DFT results

tetragonal LaSc₂Si₃ [P4/mmm, tetragonal] was studied in DFT-PBEsol (remark: doubtful: the cell is unstable against strain in DFT), where its C11 equals 62.20 GPa, its C12 equals 134.2 GPa, its C13 equals 58.04 GPa, its C33 equals 134.8 GPa and its C44 equals 15.36 GPa.
LaHF2 [R3m] was studied in rVV10, where its average volume per atom equals 13.2 Å³ per atom.
Within DFT (r2SCAN), monoclinic ordered TlSi₀.₂₅Ge₀.₇₅P [Cm, monoclinic] is found to have an E_f of 0.14 eV atom⁻¹.
orthorhombic In₃PSb₂ [Pmm2, orthorhombic] was studied in DFT (r2SCAN), where its theoretical density equals 5.382 g cm⁻³, its average nearest-neighbor distance equals 2.686 Å, its unit-cell edge length a equals 4.478 Å, its unit-cell edge length b equals 13.48 Å, its lattice parameter c equals 6.328 Å and its avg. NN distance at the In site (4 neighbors) equals 2.748 Å.
Within DFT-PBEsol, La2NiP2 [I4/mmm] (+3% biaxial strain in the (100) plane, other dimensions held) is found to have a N(E) within ~0.2 eV of EF of 0.297 states/eV per atom, a ΔE vs. the undeformed cell of 18.75 meV atom⁻¹ and a half-trace of the in-plane stress tensor (compression negative) of 4.018 GPa.
Within DFT (r2SCAN), rhombohedral GaCoF₆ [R3̄, rhombohedral] is found to have an E_f of -2.49 eV atom⁻¹.
Within HISS, CsAuH3 [I4/mmm] is found to have a calculated E_gap of 3.97 eV.
Within BEEF-vdW, Cu2InO4 [I41/a] is found to have a net magnetization of 0.09 μB per atom.
orthorhombic CsO [Cmce, orthorhombic] (+1.5% uniaxial deformation along [010]) was studied in DFT (r2SCAN) (remark: without LO-TO splitting), where its highest-frequency Γ mode without LO–TO splitting equals 822 1/cm. Experimentally, unstrained CsO (Immm) has a highest zone-centre phonon of 742.5 cm⁻¹ (powder, Raman).
Within SG4, triclinic LaLu₃S₄TeSe [P1, triclinic] is found to have a calculated E_gap of 1.66 eV.
orthorhombic Co₄CuAgAl₂ [Cmmm, orthorhombic] (under biaxial strain of +4.5% in the (001) plane) was studied in optB88-vdW, where its average volume per atom equals 12.9 Å³ per atom.
monoclinic ordered Hf₀.₅Zr₀.₅S₁.₅Se₀.₅ [Pm, monoclinic] (+2% uniaxial deformation along [001]) was studied in rVV10, where its average volume per atom equals 24.0 Å³ per atom.